Calculated properties

Crystal	Space group	System	Functional	Remark	Result	experiment
K2NiF4-type Ba₂SnO₄	-	-	HSE06+BSE	-	optical reflectance for 589 nm light 13.08 %; 589 nm refractive index 2.133	-
TeO₂	Fdd2	-	DFT (r2SCAN)	doubtful: it relaxed to a cell whose proportions differ from the given one's by over 8%	CBM effective mass 0.67 m_0	-
UCu₂Si₂	I4/mmm	-	HSEsol	-	net spin moment 0.54 μ_B/atom	net moment 0.35 μB/atom (at 2 K, by magnetisation measurements, on a single crystal)
Ru3CoAl4	Cmmm	-	hybrid DFT (HSE06)	doubtful: it includes the strain energy of another functional's geometry	formation energy per atom -0.76 eV per atom	-
Pb₂CSn	Ama2	(001)-plane biaxial strain: +1.5%	rev-vdW-DF2	-	density of states within about 0.2 eV of the Fermi energy 0.338 states/eV per atom	-
BaIn₄Sb₂	C2/m	-	N12	doubtful: it relaxed to a cell whose proportions differ from the given one's by over 8%	calculated band gap 0.00 eV	-
In₂Ga₂AlSb₅	C222₁	-	DFT (r2SCAN)	-	CBM effective mass 0.03 m_0	-
CdAlSbTe	R3m	-	DFT (r2SCAN)	-	compression modulus 48 GPa	-
K₂CaPbBr₆	Fm-3m	-	MACE-MPA-0 (machine-learned potential)	-	formation energy per atom -1.69 eV per atom	-
Pb5SnS5Se	P3m1	-	MACE-MPA-0 (machine-learned potential)	-	formation energy per atom -0.52 eV per atom	-
WRu6Ti5	Cmmm	-	DFT (r2SCAN)	-	mean atomic volume 14.5 Å³/atom	-
MgV3N	Pm-3m	-	DFT (r2SCAN)	-	elastic modulus C44 92.36 GPa; largest local spin magnetic moment μ_spin 0.818 μB; Voigt-Reuss-Hill Poisson ratio ν_VRH 0.389	-